Computed values

Calculations on lithium hexafluoroaurate (LiAuF6) [R-3, no. 148] with HSE06@PBE yield a calculated minimum direct band gap of 4.338 eV.

Calculations on the (010) facet of InSbTe3 [Cc, no. 9] (12.2 Å thick layer) with PBE yield a calculated minimum direct band gap of 0.942 eV.

Calculations on CsRbH2 [R-3m, no. 166] with WC yield a calculated minimum direct band gap of 2.429 eV.

Calculations on a free-standing 2D crystal of boron arsenide (BAs) [P6_3/mmc, no. 194] (N = 2 layers) with HSE06 yield a calculated minimum direct band gap of 0.650 eV. In the lab, bulk BAs (zinc blende, F-43m) shows a smallest direct gap of 4.12 eV (300 K, spectroscopic ellipsometry).

With HSE06, we obtain for the (001) facet of γ-lithium aluminum oxide (4.7 Å thick layer) a calculated minimum direct band gap of 5.025 eV.

With r2SCAN, we obtain for the (001) facet of yttrium tantalate (YTaO4) [P2_1, no. 4] (10.8 Å thick layer) a calculated minimum direct band gap of 3.181 eV. Measurements on bulk YTaO4 (C2/c) find a band gap of 5.0 eV (transmittance).

Calculations on the (111) facet of cuprite (copper(I) oxide) (9.8 Å thick layer) with r2SCAN yield a calculated minimum direct band gap of 0.761 eV. Measurements on bulk Cu2O (cuprite, Pn-3m) find a band gap of 2.17 eV.

With PBEsol, we obtain for the (100) facet of Al5P2As3 [I-4m2, no. 119] (7.9 Å thick layer) a calculated minimum direct band gap of 1.539 eV.

Calculations on the (110) facet of β-yttrium pyrosilicate [C2/m, no. 12] (10.8 Å thick layer) with HSE06@PBE yield a calculated minimum direct band gap of 5.854 eV.

Calculations on Al2AsP [Pmc2_1, no. 26] with HSE06@PBE yield a calculated minimum direct band gap of 2.472 eV.

With HSE06@PBE, we obtain for the (100) facet of In3P2As [I-4m2, no. 119] (8.5 Å thick layer) a calculated minimum direct band gap of 1.589 eV.

With HSE06@PBE, we obtain for a free-standing 2D crystal of H3OF [Pnma, no. 62] (1 monolayer) a calculated minimum direct band gap of 9.200 eV.